Calculated properties

According to DFT (PBE), Sc5In3N8 (Pmm2) (+1.6% axial strain in the [010] direction) has a distance from N to its farthest first-shell neighbor of 2.398 Å and an average Poisson strain of -0.439 %.

At the DFT (PBEsol) level, KAs4O6I (P6/mmm) (remark: without LO-TO splitting) shows a top zone-centre optical mode of 760 cm^-1.

According to PET-MAD-S 1.6 (machine-learned potential), PtSb2 (Pa-3) (on the lattice of PtBi2) (remark: without LO-TO splitting) has a top zone-centre optical mode of 179 cm^-1. Measurements on unstrained PtSb2 (Pa-3) find a highest zone-centre phonon of 202 cm⁻¹ (single crystal, 295 K, far-infrared reflectivity).

According to DFT (PBE), AgLiClBr (P3m1) ((10-10) biaxial strain, ε = +1%) has an energy relative to the unstrained structure of 0.344 meV atom⁻¹ and an average in-plane normal stress (+ tensile, − compressive) of 0.281 GPa.

According to revPBE, Sr3GeSe4 (Pm-3m) has a ΔE_f of -1.5 eV atom⁻¹.

According to HSEsol, HfZr2TiO8 (C222) ((001) biaxial strain, ε = +3.6%) has a computed minimum direct energy gap of 4.615 eV.

At the SevenNet-0 (machine-learned potential) level, YLuSi2O7 (C2) shows a mean atomic volume of 13 Å³/atom.

According to PET-MAD-S 1.6 (machine-learned potential), CaCdSn2 (Amm2) has a ΔE_f of -0.3 eV atom⁻¹.